Simulation summary

Q: What does r2SCAN give for a Cd dopant on a Ga site (Cd_Ga) (6-fold site) in Ga3 Pt2 [P-3m1] (5.56% Cd doping)?
A: The density of electronic states g(E) within roughly 0.4 eV on either side of the Fermi level is 0.222 states/eV per atom.

Q: What does PBEsol give for a Li dopant on a Mg site (Li_Mg) (13-fold site) in Al1 Mg1 [P2/m] (5.56% Li doping)?
A: The density of electronic states g(E) within roughly 0.4 eV on either side of the Fermi level is 0.415 states/eV per atom.

Q: What does rSCAN give for BiSb [R3m] (remark: doubtful: the gap is so narrow that the bands may be crossed or inverted)?
A: The calculated smallest valence-to-conduction band gap at the same k-point is 0.382 eV.

Q: What does PBEsol give for ZrTa2C3 [P-3m1]?
A: The density of electronic states g(E) within roughly 0.4 eV on either side of the Fermi level is 0.301 states/eV per atom.

Task: estimate the PBEsol result for body-centered cubic K (remark: doubtful).
Answer: volume per atom 69.1 Å^3/atom
Experiment gives it a volume of 75.62 Å³/atom (diffraction).

Task: estimate the PBE result for a Ge3 Se1 Sn2 Te4(0 1 0) slab [Cm] (film thickness 4.2 Å) (remark: doubtful: it includes the strain energy of another functional's geometry).
Answer: E_surf 0.13 J m-2

Task: estimate the PBE result for a P dopant on a C site (P_C) (site 6 of 6) in C6 Si5 Sn1 [P3m1] (5.56% P doping) (remark: doubtful).
Answer: net spin magnetisation per cell 0.248 μB and largest on-site spin moment 0.010 μB

Q: What does r2SCAN give for a neutral missing Li atom (v_Li) in Ga2 Li1 Pd1 [Fm-3m] (32-site supercell)?
A: The density of electronic states g(E) within roughly 0.4 eV on either side of the Fermi level is 0.233 states/eV per atom.

Q: What does PBEsol give for Al1 Ga1 In1 N4 Sc1 [P2/m]?
A: The enthalpy of formation is -0.80 eV/atom.

Task: estimate the PBE result for a C2 Si1 Ti1(10-10) slab [P63mc] (film thickness 5.6 Å).
Answer: E_surf 1.77 J m-2

Q: What does r2SCAN give for a WC-type NbN(11-20) slab (film thickness 7.3 Å) (remark: doubtful: it includes the strain energy of another functional's geometry)?
A: The E_surf is 3.20 J m-2.

Q: What does PBE give for a half-Heusler YAuPb(1 1 0) slab (film thickness 11.9 Å)?
A: The E_surf is 1.04 J m-2.

Task: estimate the PBEsol result for a Mg1 Se2 Zn1(11-20) slab [P3m1] (film thickness 6.1 Å).
Answer: E_surf 0.43 J m-2

Task: estimate the PBEsol result for bixbyite In2O3 [Ia-3].
Answer: lattice constant a 10.17 Å
Experiment gives it a = 10.117 Å (cubic bixbyite, single crystal, flux-grown).

Task: estimate the r2SCAN result for the (010) surface of In3GaP4 [Cm] (8.1 Å film).
Answer: mean NN distance 2.433 Å, distance between the top and bottom atomic planes of the slab 6.892 Å and shortest interatomic distance d_min 2.305 Å

Task: estimate the PBE result for rhombohedral AgSbTe2.
Answer: lattice constant a 4.358 Å, c-axis length 20.88 Å, ρ 7.035 g/cm3, mean NN distance 3.034 Å and shortest interatomic distance d_min 3.009 Å
When it is measured, a = 4.295, c = 21.073 Å (neutron powder diffraction). When AgSbTe2 (Fm-3m) is measured, the density is 7.12 g/cm³ (composition possibly Ag19Sb29Te52).